Within DFT-r2SCAN, GeTe (P63mc) is found to have an average volume per atom of 40 Å^3/atom. In experiments on GeTe (Fm-3m), the volume is 27.16 Å³/atom (diffraction). Within r2SCAN+rVV10, HgIn2S4 (Fd-3m) is found to have an average volume per atom of 23 Å^3/atom. In experiments on it, the volume is 22.57 Å³/atom (diffraction). La2AcIn (P4/mmm, no. 123) was studied in r2SCAN+rVV10, where its average volume per atom equals 34 Å^3/atom. NbN (Pm-3m, no. 221) was studied in DFT-r2SCAN, where its average volume per atom equals 13 Å^3/atom. As measured, NbN (Fm-3m) has a volume of 10.47 Å³/atom (diffraction). Within DFT-HSE06, Mg2SiO4 (Fd-3m) is found to have an average volume per atom of 9 Å^3/atom. Experimentally, Mg2SiO4 (Fd-3m) has a volume of 9.36 Å³/atom (diffraction). Sr2Ag2Te (R-3m, no. 166) was studied in r2SCAN+rVV10, where its average volume per atom equals 31 Å^3/atom. Within rev-vdW-DF2, ice VIII (H2O) is found to have an average volume per atom of 6 Å^3/atom. Experiment gives H2O (I41/amd) a volume of 6.20 Å³/atom (diffraction). Within DFT-r2SCAN, Nb2O5 (P1, no. 1) is found to have an average volume per atom of 15 Å^3/atom. As measured, Nb2O5 (C2/c) has a volume of 11.91 Å³/atom (diffraction).